Computed values

HSE06 gives InAl$_{5}$P$_{2}$As$_{4}$ (P3m1, No. 156) ((0001) plane strained biaxially by -0.5%) an onset of strong absorption (10 per μm) of 3.409 eV, a reflectance at 589 nm of 25.32 %, a refractive index at 589 nm of 3.026, an extinction coefficient at 589 nm of 0.004, a refractive index at 193 nm of 1.967 and an extinction coefficient at 193 nm of 2.803. evGW0@PBEsol gives ScSiO (R-3m) an onset of strong absorption (10 per μm) of 2.035 eV, a reflectance at 589 nm of 39.16 %, a refractive index at 589 nm of 4.218, an extinction coefficient at 589 nm of 0.710, a refractive index at 193 nm of 1.741 and an extinction coefficient at 193 nm of 1.859. SCAN predicts that SO$_{3}$ (sulfur(VI) oxide) (P2$_{1}$/c, No. 14) has an onset of strong absorption (10 per μm) of 7.080 eV, a reflectance at 589 nm of 6.783 %, a refractive index at 589 nm of 1.704, an extinction coefficient at 589 nm of 0.000, a refractive index at 193 nm of 2.044 and an extinction coefficient at 193 nm of 0.002. PBEsol predicts that Pb$_{2}$SnHf$_{3}$O$_{9}$ (Cmmm, No. 65) has an onset of strong absorption (10 per μm) of 3.079 eV, a reflectance at 589 nm of 25.27 %, a refractive index at 589 nm of 3.021, an extinction coefficient at 589 nm of 0.049 and an extinction coefficient at 193 nm of 2.130. GW (G0W0@HSE06) gives Si2PN3 (P21) an onset of strong absorption (10 per μm) of 4.063 eV, a reflectance at 589 nm of 19.59 %, a refractive index at 589 nm of 2.588, an extinction coefficient at 589 nm of 0.000, a refractive index at 193 nm of 2.974 and an extinction coefficient at 193 nm of 1.230. r²SCAN gives rock-salt zinc monosulfide an onset of strong absorption (10 per μm) of 2.936 eV, a reflectance at 589 nm of 27.95 %, a refractive index at 589 nm of 3.244, an extinction coefficient at 589 nm of 0.000, a refractive index at 193 nm of 1.808 and an extinction coefficient at 193 nm of 2.428. In experiments on ZnS (zincblende, F-43m), the refractive index is 2.25 (at 10600 nm). HSE06 gives kesterite Cu2ZnGeS4 (I-4) (-3% uniaxial strain along [110], other dimensions held) an onset of strong absorption (10 per μm) of 2.735 eV, a reflectance at 589 nm of 25.33 %, a refractive index at 589 nm of 3.025, an extinction coefficient at 589 nm of 0.063, a refractive index at 193 nm of 2.582 and an extinction coefficient at 193 nm of 1.351. In experiments on unstrained Cu2ZnGeS4 (I-4), the refractive index is 2.65 (at 886 nm, variable-angle spectroscopic ellipsometry). PBEsol predicts that SrMgO$_{4}$ (C2, No. 5) ((100) plane strained biaxially by +1%) has an onset of strong absorption (10 per μm) of 3.474 eV, a reflectance at 589 nm of 10.80 %, a refractive index at 589 nm of 1.979, an extinction coefficient at 589 nm of 0.000, a refractive index at 193 nm of 2.236 and an extinction coefficient at 193 nm of 0.200. LAK predicts that Cd2GeO4 (I4/mmm) has an onset of strong absorption (10 per μm) of 3.373 eV, a reflectance at 589 nm of 13.96 %, a refractive index at 589 nm of 2.193, an extinction coefficient at 589 nm of 0.001, a refractive index at 193 nm of 2.023 and an extinction coefficient at 193 nm of 0.476. r²SCAN predicts that α-yttrium sulfofluoride (P4/nmm, No. 129) has an onset of strong absorption (10 per μm) of 4.095 eV, a reflectance at 589 nm of 18.81 %, a refractive index at 589 nm of 2.531, an extinction coefficient at 589 nm of 0.030, a refractive index at 193 nm of 2.712 and an extinction coefficient at 193 nm of 2.294. PBEsol gives YGeTaO6 (P312) (-1% biaxial strain in the (0001) plane) an onset of strong absorption (10 per μm) of 4.237 eV, a reflectance at 589 nm of 14.78 %, a refractive index at 589 nm of 2.249, an extinction coefficient at 589 nm of 0.000, a refractive index at 193 nm of 2.168 and an extinction coefficient at 193 nm of 0.695. PBEsol predicts that α-PbO2-type tin(IV) oxide (Pbcn, No. 60) (under uniaxial strain of +2.4% in the [001] direction, other dimensions fixed) has an onset of strong absorption (10 per μm) of 3.197 eV, a reflectance at 589 nm of 15.57 %, a refractive index at 589 nm of 2.281, an extinction coefficient at 589 nm of 0.202, a refractive index at 193 nm of 2.212 and an extinction coefficient at 193 nm of 0.874. Experimentally, unstrained SnO2 (P42/mnm) has a refractive index of 2 (mean index). HSE12s predicts that LiTiPtGa (F-43m, No. 216) (fixed LiZrPtGa cell) has an onset of strong absorption (10 per μm) of 1.893 eV, a reflectance at 589 nm of 61.62 %, a refractive index at 589 nm of 7.139, an extinction coefficient at 589 nm of 2.854, a refractive index at 193 nm of 1.076 and an extinction coefficient at 193 nm of 2.365. mBJ gives CoPS (cobalt phosphosulphide) (Pca2$_{1}$, No. 29) an onset of strong absorption (10 per μm) of 2.236 eV, a reflectance at 589 nm of 44.35 %, a refractive index at 589 nm of 4.981, an extinction coefficient at 589 nm of 0.167, a refractive index at 193 nm of 2.004 and an extinction coefficient at 193 nm of 2.115. r²SCAN gives Sr$_{2}$AgO$_{2}$I (R-3m, No. 166) an onset of strong absorption (10 per μm) of 3.514 eV, a reflectance at 589 nm of 13.00 %, a refractive index at 589 nm of 2.128, an extinction coefficient at 589 nm of 0.000, a refractive index at 193 nm of 2.317 and an extinction coefficient at 193 nm of 0.941. r²SCAN predicts that ZnTe (P42/mnm) (+1.5% shear strain between [110] and [001]) has an onset of strong absorption (10 per μm) of 2.928 eV, a reflectance at 589 nm of 27.52 %, a refractive index at 589 nm of 3.203, an extinction coefficient at 589 nm of 0.114, a refractive index at 193 nm of 1.619 and an extinction coefficient at 193 nm of 2.468. Measurements on unstrained ZnTe (F-43m) find a refractive index of 2.79 (at 1000 nm, 298 K).